1. Ti<sub>3</sub>ZrO<sub>8</sub> (P2), uniaxial [001] strain of -0.8%: GFN1-xTB (tight binding) calculated minimum vertical band gap 1.903 eV
2. AlIn<sub>4</sub>N<sub>5</sub> (C2/m), (001) in-plane biaxial strain of +2%: PBE+D3 calculated minimum vertical band gap 0.686 eV
3. NaI (Fm-3m), -3% uniaxial strain along [111]: HSEsol calculated minimum vertical band gap 4.538 eV [lab value: unstrained NaI (Fm-3m): band gap = 5.8 eV]
4. ZrCl<sub>4</sub> (P2/c), uniaxial [010] strain of -3%: PBE0@PBE calculated minimum vertical band gap 5.857 eV
5. InBr (Cmcm), -2% uniaxial strain along [100]: GGA-PBE calculated minimum vertical band gap 1.258 eV [lab value: unstrained InBr (Cmcm): smallest direct gap = 2.33 eV (2 K, polarised reflection)]
6. cubic perovskite SnMgO<sub>3</sub>, at 10 GPa: GW (G0W0 from PBE) calculated minimum vertical band gap 4.011 eV
7. zinc-blende GaN (F-43m): HSE06 calculated minimum vertical band gap 2.837 eV [lab value: band gap = 3.28 eV]
8. GaSc<sub>2</sub>N<sub>3</sub> (P-3m1): GW (G0W0 from PBE) calculated minimum vertical band gap 3.012 eV
9. KO<sub>3</sub>Br (R3m), under +3% shear between [0001] and [11-20]: GW (G0W0 from PBE) (remark: doubtful: the step to a band edge, which was taken from another method's bands, may not hold here) calculated minimum vertical band gap 6.093 eV
10. HfZrO4 (P-4m2), -1.5% uniaxial strain along [001]: GGA-PBE calculated minimum vertical band gap 4.211 eV
11. SiC<sub>3</sub> (Imm2): HSE06@PBE calculated minimum vertical band gap 2.116 eV
12. GeBiSbTe4, sheet, +2% biaxial strain in its plane: r2SCAN+rVV10 calculated minimum vertical band gap 0.545 eV
13. 2H ε-GaSe: PBE0 calculated minimum vertical band gap 2.312 eV [lab value: smallest direct gap = 2.13 eV (ε, single crystal, 4.2 K, magneto-optical absorption)]
14. AlGa<sub>3</sub>P<sub>3</sub>As (Amm2), uniaxial [100] strain of +2.4%, laterally clamped: RPBE+D3 calculated minimum vertical band gap 1.173 eV
15. In<sub>2</sub>SeS (Pmn2<sub>1</sub>), at 2 GPa: LDA calculated minimum vertical band gap 1.154 eV
16. AlInSc<sub>2</sub>O<sub>6</sub> (R3), (0001) in-plane biaxial strain of +2%: mBJ calculated minimum vertical band gap 5.531 eV
17. hexagonal LiO (P63/mmc), -0.75% biaxial strain in the (0001) plane: GW (G0W0 from PBE) calculated minimum vertical band gap 5.308 eV [lab value: unstrained LiO (P63/mmc): optical gap = 3.0 eV (powder, 295 K, UV/Vis diffuse reflectance)]
18. Al<sub>2</sub>Ga<sub>6</sub>P<sub>7</sub>As (P3m1): HSE06@PBE calculated minimum vertical band gap 2.120 eV
19. Cd<sub>3</sub>Mg<sub>5</sub>S<sub>8</sub> (P-4), uniaxial [100] strain of +1%: HSE06@PBE calculated minimum vertical band gap 3.459 eV
20. ice VIII (H<sub>2</sub>O) (I4<sub>1</sub>/amd), (001) in-plane biaxial strain of -0.5%: revPBE+D3 calculated minimum vertical band gap 6.054 eV [lab value: unstrained H2O (ice, P63/mmc): optical gap = 7.4 eV (ultraviolet absorption edge)]
21. WMoSe4 (P-6m2), +2% biaxial strain in the (0001) plane, other dimensions held: r²SCAN calculated minimum vertical band gap 1.171 eV [lab value: unstrained WMoSe4 (alloy, P63/mmc): smallest direct gap = 1.56 eV (optical absorption at room temperature)]
22. Ta<sub>2</sub>O<sub>5</sub> (Pmmn): r²SCAN calculated minimum vertical band gap 3.264 eV [lab value: Ta2O5 (Amm2): band gap = 4.0 eV (powder, diffuse reflectance)]
23. SnSiC<sub>2</sub> (P6<sub>3</sub>mc), under +4.5% shear between [1-100] and [0001]: GW (G0W0 from PBE) calculated minimum vertical band gap 2.811 eV
24. LaLuSi2O7 (C2), +6.75% shear strain between [100] and [010]: PBE0@PBE calculated minimum vertical band gap 7.526 eV
25. GaInO<sub>3</sub> (R32), (0001) in-plane biaxial strain of -2.25%: GGA-PBE calculated minimum vertical band gap 1.667 eV [lab value: unstrained GaInO3 (β-Ga2O3 type, C2/m): band gap = 3.3 eV (approximate)]
26. SnSi<sub>7</sub>C<sub>8</sub> (P3m1), under +4.5% shear between [11-20] and [0001]: LDA calculated minimum vertical band gap 2.426 eV
27. Cd<sub>2</sub>I<sub>3</sub>Cl (R-3m), (0001) in-plane biaxial strain of +1.6%: HSE06@PBE calculated minimum vertical band gap 2.720 eV
28. PbRb<sub>2</sub>O<sub>3</sub> (Cmcm), uniaxial [100] strain of -0.8%: GGA-PBEsol calculated minimum vertical band gap 1.332 eV
29. Sb2Se2Te (R3m): r2SCAN+rVV10 calculated minimum vertical band gap 0.335 eV
30. In<sub>7</sub>P<sub>4</sub>As<sub>3</sub> (Cm), (001) in-plane biaxial strain of +2.4%: PBE0 (remark: doubtful: the step to a band edge, which was taken from another method's bands, may not hold here) calculated minimum vertical band gap 1.146 eV
31. NaLiAl2O4 (C2/m), +2.4% shear strain between [001] and [010]: revPBE calculated minimum vertical band gap 5.787 eV
32. Sn4S7Se (Cm), -1% uniaxial strain along [001]: LDA calculated minimum vertical band gap 1.016 eV